Simulation summary

Calculations on AlB2 (aluminum diboride) (space group No. 191) with r2SCAN meta-GGA yield an a of 2.9937 Å and a unit cell dimension c of 3.2691 Å. When it is measured, a = 3.006, c = 3.254 Å (295 K, powder XRD).
Calculations on the reaction 2 MoOF4(g) + 3/2 N2H4(g) → Mo(s) + MoO2F2(g) + 3/2 N2(g) + 6 HF(g) with ωB97M(2) with measured sublimation enthalpies (remark: the same calculation in ωB97M-V missed its lab check) yield an enthalpy of reaction at 298 K of -0.76 eV.
With HSE06-D3(BJ)//r2SCAN+rVV10, we obtain for the reaction O-H* + HfCpCl3 → O-HfCl3* + CpH (HfCpCl3 = trichloro(cyclopentadienyl)hafnium) on β-Si3N4(0001) surface terminated with 6.0 OH nm⁻² and 6.0 NH nm⁻² (1.50 nm² surface unit cell) (remark: r2SCAN+rVV10 missed its lab check on barriers; includes a surface proton's move; the slab has a lower form) a surface reaction barrier starting from the adsorbed state of 1.82 eV.
With a collision-limit estimate on CCSD(T)//PBE0-D3(BJ), we obtain for the gas-phase reaction GeMe3(NH2) → GeMe2(NH2) + Me (remark: not checked against measurements) a log10(k∞,max/s⁻¹) at 200 °C of -18.1, a log10(k∞,max/s⁻¹) at 300 °C of -11.8 and a log10(k∞,max/s⁻¹) at 400 °C of -7.3.
Calculations on the aqueous cleavage of the Si-Si bond of Si(SiH3)F2-SiH3 (a cluster model of silicon) by water (helped by ethylenediamine) (3 further explicit waters, etchant at 1 mol/L, associative path) with PBE0-D3(BJ)/SMD//B3LYP-D4 (remark: this method missed its lab check) yield a ΔG(TS4) vs. separated reactants (H transfer, 25 °C) of -11.0 kJ mol⁻¹ and a G_rel of the product complex (25 °C, reference: infinitely separated reactants) of -121.3 kJ mol⁻¹.
With RPBE//r2SCAN+rVV10, we obtain for the reaction O-AlEt2* → O-Al(CH2CH2)* + C2H6 (hydrogen transfer between ligands; following O-H* + AlEt3 → O-AlEt2* + C2H6; the grafted Al is bonded to one O and one OH of the surface) on α-cristobalite SiO2(101) surface with a single-silanol density of 4.9 nm⁻² (surface cell area 1.63 nm²) (remark: not checked against measurements) a net reaction energy to the desorbed, separated products of 1.27 eV, a reaction energy to the adsorbed products, before desorption of 1.41 eV and a desorption energy of the volatile product of -0.14 eV.
Calculations on the reaction Mo(CO)6* → Mo(CO)5* + CO* on Si-terminated tetragonal MoSi2(112) precovered with 15.7 Si per nm² (1.65 nm² cell) with rev-vdW-DF2 (remark: this method missed its lab check on clean surfaces' barriers; the barrier may be far too high, as the path may not begin at the reactant's lowest pose; the surface itself rearranges; the layer rearranges into a lower form than its reference; the search may have missed a lower arrangement of the layer; the layer is metastable; the barrier may be far too high, as the top wasn't joined to the reactant; no saddle, as the path falls straight to the products) yield a barrier along the proposed path, relative to the gas-phase reactant of -0.47 eV.
With r2SCAN+rVV10, we obtain for MgCp2 adsorbed on bare NiSi(010), in the setting Pnma, whose b is the shortest axis (undissociated, 0.89 molecules/nm²) (remark: partly dissociated, with a bond stretched by over 18%; the thin slab distorts; the surface is metastable, as it has a lower form; at best metastable, as a reacted form is lower in r2SCAN+rVV10) a Bader charge on the adsorbate (net, positive for electron loss) of 0.09 e and an adsorbate-induced work function change of -0.60 eV.
With r2SCAN+rVV10 on rescaled r2SCAN geometries, we obtain for CoAl (cobalt aluminide) (space group No. 221) (remark: run without spin, though r2SCAN would give the crystal moments) a formation energy per atom of -0.6 eV/atom. When it is measured, the formation enthalpy is -26.4 kcal/mol (298 K).
Calculations on an ordered monolayer of the phosphonic acid C4H11O3P (R-PO(OH)2 → RPO3* + H2, R = butyl) on bare (100)-oriented TiN surface (packing density 3.2 molecules/nm², 2 per supercell) with r2SCAN+rVV10 on rev-vdW-DF2 geometries (remark: not checked against measurements) yield an energy of reaction per attached molecule starting from the unfunctionalised substrate and the gas (negative if downhill) of -3.73 eV and a bare-substrate work function of 2.79 eV.
With HSE06 hybrid DFT, we obtain for the Li(Mg)-Vac(Mg) associate in B1 magnesium oxide (lowest formation energy configuration for each q) (remark: the supercell may bias an open shell's anisotropy; not checked against measurements) a biaxial strain coefficient of the defect formation energy ((001) plane, tensile positive), lowest value over all orientations, charge state 0 of -101 meV/%, a maximum dE_f/dε over defect orientations for biaxial tensile strain in the (001) plane, charge state 0 of 6 meV/%, a dE_f/dε for uniaxial stress ∥ [110] (ε > 0 in tension, q = 0, min. over orientations) of -48 meV/% and a highest slope of formation energy vs. tensile strain among defect orientations, uniaxial stress along [110], charge 0 of 46 meV/%.
Calculations on the gas-phase dissociation Ni(MeCp)(allyl) → Ni(MeCp) + allyl with r2SCAN-D4//ωB97X-D3(BJ) (remark: not checked against measurements) yield a BDE at 0 K of 3.57 eV.
With HSE06 on r2SCAN geometries (VASP), we obtain for Ti_C at the (111) intrinsic stacking fault in C (carbon) (space group No. 227) (q = 0) (remark: not checked against measurements) a segregation energy at the site closest to the fault plane (negative = bound) of -0.667 eV.
Calculations on the reaction H2O + GeF3(OSiH3) → SiH3(OH) + GeF3(OH) in aqueous solution (un-ionized molecules at 1 M in pure water, without explicit solvation) with PBE0-D3(BJ)/SMD//B3LYP-D4 (remark: checked against only a few measurements) yield a G(products) − G(reactants) at 25 °C of -8.0 kJ mol⁻¹.
With scalar-relativistic ωB97M-V, we obtain for a neutral N atom interacting with a neutral Tc atom in vacuum (lowest-energy spin-unrestricted solution found) (remark: unlike r2SCAN's) a net unpaired electron count at an internuclear distance of 0.15 Å of 0.00 and a net unpaired electron count at an internuclear distance of 1 Å of 0.00.
Calculations on the 180° domain wall on (100) in tetragonal PbTiO3 with r2SCAN+rVV10 (remark: not checked against measurements) yield a σDW of 221.6 mJ/m², an Ea for one-step motion of the whole domain wall, per unit area of 137.0 mJ/m², an activationless field for motion of the whole domain wall at 0 K of 5.1 MV/cm, a polarisation difference between the two domains separated by the wall of 193.3 μC cm⁻², a domain-wall expansion (wall-normal) of 0 pm and a largest Bloch-like polar displacement in the wall of 0.000 Å.